Q: What does DFT-PBE give for a (110)-oriented surface of CoRhAl2 (P4/mmm) (4.2 Å film)?
A: The average nearest-neighbor distance is 2.473 Å, the geometric slab thickness excluding atomic radii is 2.270 Å and the minimum interatomic distance is 2.450 Å.

Task: estimate the BLYP result for the (110) surface of InN (F-43m) (10.6 Å film).
Answer: ionisation energy 4.94 eV

Task: estimate the SCAN result for ordered W0.5Mo0.5HfSe4 (Pmm2).
Answer: calculated bandgap 0.00 eV

Task: estimate the DFT-PBEsol result for a 2D form of WMoS3O.
Answer: heat of formation -1.17 eV per atom

Task: estimate the DFT (LDA) result for the Ge_{Ga} defect (site 1 of 4) in ordered Ga0.5Al0.5P (P1) (1 in 8).
Answer: unit-cell edge length a 3.868 Å, lattice parameter b 8.509 Å, lattice constant c 10.13 Å, average bond length at the dopant site (4 nearest neighbors) 2.364 Å and change in average atomic volume 0.061 %

Q: What does DFT-PBE give for a (100)-oriented surface of ScSnSe2I (I-4m2) (4.5 Å film)?
A: The average nearest-neighbor distance is 2.636 Å, the geometric slab thickness excluding atomic radii is 3.610 Å and the minimum interatomic distance is 2.542 Å.

Q: What does DFT-PBE give for the Ga_{Al}^{0} defect (site 1 of 3) in GaAlNAs (P3m1) (36-atom cell)?
A: The average outward breathing displacement of the defect's nearest neighbours is 0.733 Å and the maximum host-atom displacement is 0.737 Å.

Task: estimate the DFT-PBE result for a neutral Li-on-Ta antisite (site 1 of 2) in KLiTa2O6 (R3) (30-atom cell, from the pure elements) (remark: doubtful: it includes the strain energy of another functional's geometry).
Answer: formation energy E_f 11.70 eV

Task: estimate the DFT (LDA) result for Sr3MgIrO6 (R-3c).
Answer: D_calc 6.761 g/cm^3, average nearest-neighbor distance 2.124 Å, unit-cell edge length a 9.453 Å, lattice constant c 10.96 Å and mean interatomic distance between magnesium and its 6 nearest neighbouring atoms 2.136 Å
In the lab, it shows a = 9.666, c = 11.103 Å (powder).

Task: estimate the LDA+U result for W3MoO12 (Pmm2).
Answer: calculated widest band gap in the vicinity of the Fermi level 0.344 eV and calculated E_gap (HOMO-LUMO) 0.344 eV

Q: What does PBEsol+D3(BJ) give for a (11-20)-oriented surface of ordered Cd0.5Zn0.5S0.5Se0.5 (P3m1) (8.2 Å film)?
A: The electron affinity is 4.19 eV.

Q: What does DFT-PBE give for the Ga_{As}^{0} defect (site 3 of 3) in ordered In0.5Ga0.5As0.75Sb0.25 (Pm) (32-atom cell, from the pure elements)?
A: The formation energy E_f is 1.52 eV.